Calculated properties

| formula | symmetry | observed | functional | superconducting transition temperature from isotropic Eliashberg theory [K] |
|---|---|---|---|---|
| NaPb7S8 (sodium lead sulfide) | P4/mmm | - | isotropic Eliashberg theory in r2SCAN | 2.2 |
| Sc3Zr2S4 (scandium zirconium sulfide) | P-3m1 | - | isotropic Eliashberg theory in PBEsol | 3.0 |
| Hf2CN | R-3m | - | isotropic Eliashberg theory in r2SCAN | 1.4 |
| RhCuH (rhodium copper hydride) | P4/mmm | - | isotropic Eliashberg theory in PBEsol | 0.0 |
| CaZnSi (calcium zinc silicide) | P63/mmc | - | isotropic Eliashberg theory in PBEsol | 0.0 |
| cubic Ti3Sb | - | superconducting temperature 5.8 K (A15) | isotropic Eliashberg theory in PBEsol | 19.9 |
| intermetallic PdAg2Au | P4/mmm | - | isotropic Eliashberg theory in PBEsol | 0.0 |
| KYPt2As2 (potassium yttrium platinum arsenide) | P63/mmc | - | isotropic Eliashberg theory in PBEsol | 5.8 |
| Y2H3 (yttrium hydride) | P42/mcm | - | isotropic Eliashberg theory in r2SCAN | 0.4 |
| ThB6 | Pm-3m | superconducting temperature 0.74 K | isotropic Eliashberg theory in PBEsol | 0.0 |
| intermetallic Li2In | Cmcm | - | isotropic Eliashberg theory in PBEsol | 0.2 |
| intermetallic Ba2PdCd | Amm2 | - | isotropic Eliashberg theory in PBEsol | 0.1 |